Computed values

GW (G0W0 from PBEsol) gives fluorite-type SiO<sub>2</sub> in Fm-3m a calculated smallest direct gap of 3.593 eV. In experiments on SiO2 (P42/mnm), the optical gap is 8.75 eV (single crystal, 290 K, optical absorption threshold).
r2SCANh predicts that Rb2MgCdF6 in Fm-3m (-1% biaxial strain in the (001) plane) has a calculated smallest direct gap of 6.977 eV.
r2SCAN+rVV10 predicts that rhombohedral Hg2 Pb2 S1 Se3 in R3m has a calculated smallest direct gap of 0.603 eV.
LC-ωPBE gives V2O5 in Pnma a calculated smallest direct gap of 9.199 eV and a median energy of the optical transitions of 13.37 eV. Experiment gives V2O5 (Pmmn) a smallest direct gap of 2.3 eV (powder, diffuse reflectance).
r2SCAN+rVV10 gives SnGeSTe in Pm a calculated smallest direct gap of 0.836 eV.
DFT-HSE06 gives rhombohedral Be1 Mg3 S2 Se2 in R3m a calculated smallest direct gap of 3.575 eV.
HSE12s predicts that monoclinic As4 Se5 in P2<sub>1</sub>/m has a calculated smallest direct gap of 2.283 eV.
RS-DDH gives rhombohedral Ba2 La1 O6 Ta1 in R-3 (+1.5% uniaxial deformation along [1-100]) a calculated smallest direct gap of 5.636 eV.